Simulation summary

Crystal	Symmetry	Method	Volume [Å³ per atom]	experimental value
orthorhombic C7H7I2N	Pbcn	r²SCAN+rVV10	12.9	-
rhombohedral MgRb4Br6	R-3c	r²SCAN+rVV10	34.9	-
orthorhombic SnCdCuO4	Imma	r²SCAN+U	12.8	-
monoclinic RuNi5Ti6	C2/m	r²SCAN	13.6	-
monoclinic MgRb2Br4	P2_1/m	r²SCAN+rVV10	35.5	-
tetragonal Pt12PdRh3	P4/mmm	r²SCAN	15.0	-
K3Li2CdF9	P-3m1	r²SCAN	13.5	-
tetragonal GaIrRh2Y4	P4/mmm	r²SCAN	20.7	-
Fr3OsH7	Fmm2	r²SCAN	18.9	-
C6H14ClNO	P21	r²SCAN+rVV10	8.4	volume 9.12 Å³/atom (293 K, diffraction)
SrPd	Cmcm	r²SCAN	27.1	-
orthorhombic Bi4InSr	Cmcm	r²SCAN+rVV10	33.0	-
rhombohedral NdTl2KBr6	R3	r²SCAN+rVV10	37.7	-
tetragonal MnThPN	P4/nmm	r²SCAN	18.0	-
Mg2ZrTaN4	P2/m	r²SCAN	10.9	-
orthorhombic Rb7O2BrCl2	Imm2	r²SCAN+rVV10	33.8	-
Ru3ZnSi2	P4/mmm	r²SCAN	12.7	-
triclinic Zn2Cu3Ni2	P-1	r²SCAN	11.6	-
trigonal TiLi2Rb3F9	P-3m1	r²SCAN	14.8	-
Cu2Ti3W(PO4)6	P1	r²SCAN+U	12.8	-
rhombohedral SnMnK2F6	R-3	r²SCAN+U	16.7	-
Cu4GaP10	R3m	r²SCAN	16.9	-
tetragonal Nb2Ba3O5S2	I4/mmm	r²SCAN	17.5	-
rhombohedral ZrInTe2	R3m	r²SCAN+rVV10	29.1	-